Calculated properties

Pd8NbTa3 (C2/m, No. 12)
functional: DFT-PBEsol
compression modulus: 230 GPa

Y4SbP2Se (P2/m, No. 10)
functional: MACE-MPA-0 (machine-learned potential)
compression modulus: 76 GPa

Cr5Ta3 (P4/mmm, No. 123)
functional: DFT-PBEsol
compression modulus: 244 GPa

In3Fe (P4_2/mnm, No. 136)
functional: DFT-PBEsol
compression modulus: 88 GPa

CsMgAgTe2 (I-4m2)
functional: PET-OMAD-S+D3(BJ) (machine-learned potential)
compression modulus: 29 GPa

AlTl4AgSe8 (P-42m, No. 111)
functional: SevenNet-l3i5 (machine-learned potential)
compression modulus: 20 GPa

GaLiBe2Se4 (I-42m, No. 121)
functional: MACE-MPA-0+D3(BJ) (machine-learned potential)
compression modulus: 64 GPa

MgZrSc2 (Pmmm, No. 47)
functional: DFT-PBEsol
compression modulus: 58 GPa

MgCdZnTe3 (P1)
functional: DFT-PBEsol
compression modulus: 42 GPa

Ru3Fe (C2/m, No. 12)
functional: DFT-PBEsol
remark: not the ground state
compression modulus: 257 GPa

Al3RhPtRu (Amm2, No. 38)
functional: PET-MAD-S 1.6 (machine-learned potential)
compression modulus: 166 GPa

TaB (Cmcm)
functional: PET-OMAD-S (machine-learned potential)
compression modulus: 266 GPa
expt.: bulk modulus = 302 GPa (compression measurement)

In4P3Sb (Pmm2, No. 25)
functional: PET-OMat-S (machine-learned potential)
compression modulus: 50 GPa

TlLiGeF6 (P312, No. 149)
functional: LC-ωPBE
compression modulus: 27 GPa

Sc2Te (I4/mmm, No. 139)
functional: DFT-PBEsol
compression modulus: 78 GPa

MgCd3HgSeTe4 (Cm)
functional: PET-OMAD-S (machine-learned potential)
compression modulus: 40 GPa

In2Co6CN (Fm-3m, No. 225)
functional: PET-OMat-S (machine-learned potential)
compression modulus: 193 GPa

Ru4Ca3SrP4 (I4mm, No. 107)
functional: DFT-PBEsol
compression modulus: 42 GPa

TlLa2O4F (C2/m, No. 12)
functional: SevenNet-0 (machine-learned potential)
compression modulus: 99 GPa

Sr2AuZn (Amm2)
functional: DFT-PBEsol
compression modulus: 34 GPa

CdB2SiO6 (R-3, No. 148)
functional: DFT-PBEsol
compression modulus: 171 GPa

Co3PtSr2 (R-3m, No. 166)
functional: MACE-MPA-0 (machine-learned potential)
compression modulus: 86 GPa

BeMgSbH (P3m1, No. 156)
functional: PET-OMAD-S (machine-learned potential)
compression modulus: 60 GPa

GaSnSr2Si (Pm, No. 6)
functional: PET-MAD-S 1.6 (machine-learned potential)
compression modulus: 42 GPa